Computed values

DFT (r2SCAN) run on Fe3Pd13 (P4/mmm) finished: largest atomic moment = 3.57 μB, magnetisation = 0.73 T, size of the spin polarisation at Fermi level = 52 %, lead of parallel spins over the best other order = 10 meV per magnetic atom
r²SCAN+U run on MgV6O5F19 (No. 1) finished: largest atomic moment = 0.73 μB, magnetisation = 0.00 T, lead of parallel spins over the best other order = -4 meV per magnetic atom
DFT (r2SCAN) run on intermetallic Ti2CrRh (No. 225) finished: largest atomic moment = 1.78 μB, magnetisation = 0.17 T, size of the spin polarisation at Fermi level = 78 %, lead of parallel spins over the best other order = 103 meV per magnetic atom
r²SCAN+rVV10 run on TiRh (P4/mmm) (remark: the magnetic order is undecided) finished: largest atomic moment = 0.27 μB, magnetisation = 0.00 T, size of the spin polarisation at Fermi level = 0.00 %, lead of parallel spins over the best other order = -2 meV per magnetic atom
DFT (r2SCAN) run on intermetallic FeRh5Al6 (No. 164) finished: largest atomic moment = 0.74 μB, magnetisation = 0.03 T, size of the spin polarisation at Fermi level = 10 %, lead of parallel spins over the best other order = 5 meV per magnetic atom
DFT (r2SCAN) run on iron palladium nitride FePd5N (No. 65) finished: largest atomic moment = 2.99 μB, magnetisation = 0.00 T, size of the spin polarisation at Fermi level = 0.00 %, lead of parallel spins over the best other order = -79.3 meV per magnetic atom
r²SCAN+U run on thallium molybdenum fluoride Tl2MoF6 (No. 164) (remark: the magnetic order is undecided) finished: largest atomic moment = 1.12 μB, magnetisation = 0.16 T, lead of parallel spins over the best other order = 0.0 meV per magnetic atom
hybrid DFT (HSE06) run on vanadium oxide V6O13 (No. 2) finished: largest atomic moment = 0.71 μB, magnetisation = 0.00 T, lead of parallel spins over the best other order = -21 meV per magnetic atom
DFT (r2SCAN) run on skutterudite CeRu4Sb12 finished: largest atomic moment = 1.05 μB, magnetisation = 0.00 T, size of the spin polarisation at Fermi level = 0.00 %, lead of parallel spins over the best other order = -11 meV per magnetic atom
r²SCAN+rVV10 run on iron germanide Fe5Ge2 (No. 166) finished: largest atomic moment = 2.81 μB, magnetisation = 1.67 T, size of the spin polarisation at Fermi level = 12 %, lead of parallel spins over the best other order = 96 meV per magnetic atom
DFT (r2SCAN) run on V4Zn (I4/mmm) finished: largest atomic moment = 1.47 μB, magnetisation = 0.00 T, size of the spin polarisation at Fermi level = 0.00 %, lead of parallel spins over the best other order = -74 meV per magnetic atom
DFT (r2SCAN) run on Fe5Ni3 (Cmmm) finished: largest atomic moment = 3.01 μB, magnetisation = 2.10 T, size of the spin polarisation at Fermi level = 58 %, lead of parallel spins over the best other order = 139 meV per magnetic atom [lab value: Fe0.625Ni0.375 (alloy): saturation moment per atom 1.914 μB (2 K, mean moment, mainly fcc)]
r²SCAN+rVV10 run on intermetallic MnSn4 (No. 139) finished: largest atomic moment = 3.71 μB, size of the spin polarisation at Fermi level = 16 %, lead of parallel spins over the best other order = 35 meV per magnetic atom
DFT (r2SCAN) run on intermetallic Ti2VPt5 (No. 123) finished: largest atomic moment = 1.77 μB, magnetisation = 0.00 T, size of the spin polarisation at Fermi level = 0.00 %, lead of parallel spins over the best other order = -19 meV per magnetic atom
DFT (r2SCAN) run on potassium vanadium selenide KV3Se3 (No. 11) (remark: the magnetic order is undecided) finished: largest atomic moment = 1.68 μB, magnetisation = 0.00 T, size of the spin polarisation at Fermi level = 0.00 %
r²SCAN+U run on KCrF6 (R-3) (remark: the magnetic order is undecided) finished: largest atomic moment = 0.87 μB, magnetisation = 0.11 T, lead of parallel spins over the best other order = 0.0 meV per magnetic atom
DFT (r2SCAN) run on intermetallic LuMnPb2 (No. 55) finished: largest atomic moment = 4.03 μB, magnetisation = 0.45 T, size of the spin polarisation at Fermi level = 12 %, lead of parallel spins over the best other order = 19.6 meV per magnetic atom
DFT (r2SCAN) run on Ni21B6Sb2 (Fm-3m) finished: largest atomic moment = 0.55 μB, magnetisation = 0.06 T, size of the spin polarisation at Fermi level = 24 %, lead of parallel spins over the best other order = 17 meV per magnetic atom
hybrid DFT (HSE06) run on ferberite (FeWO4) (No. 13) finished: largest atomic moment = 3.47 μB, magnetisation = 0.00 T, lead of parallel spins over the best other order = -5 meV per magnetic atom [lab value: ordered moment 4.75 μB (for Fe, at 30 K, by neutron diffraction, on a powder)]
r²SCAN+U run on calcium yttrium manganese oxide Ca2YMn3O9 (No. 62) (remark: the magnetic order is undecided) finished: largest atomic moment = 3.02 μB, magnetisation = 0.73 T, size of the spin polarisation at Fermi level = 100 %, lead of parallel spins over the best other order = 3 meV per magnetic atom
r²SCAN+U run on BaFe12O19 (P63/mmc) finished: largest atomic moment = 3.96 μB, magnetisation = 0.66 T, lead of parallel spins over the best other order = -231 meV per magnetic atom [lab value: ordered moment 4.27 μB (single crystal, for Fe, 4 K, single-crystal neutron diffraction), saturation magnetisation 0.48 T (hexagonal, 300 K)]
DFT (r2SCAN) run on Ni5Pt2 (P4/mmm) finished: largest atomic moment = 0.92 μB, magnetisation = 0.67 T, size of the spin polarisation at Fermi level = 75 %, lead of parallel spins over the best other order = 22 meV per magnetic atom
DFT (r2SCAN) run on MnB (Cmcm) finished: largest atomic moment = 2.16 μB, magnetisation = 1.46 T, size of the spin polarisation at Fermi level = 8 %, lead of parallel spins over the best other order = 5 meV per magnetic atom [lab value: saturation moment per atom 0.77 μB (10 K, vibrating-sample magnetometry)]
DFT (r2SCAN) run on uranium nickel germanide UNi2Ge2 (No. 139) finished: largest atomic moment = 2.36 μB, magnetisation = 0.00 T, size of the spin polarisation at Fermi level = 0.00 %, lead of parallel spins over the best other order = -249 meV per magnetic atom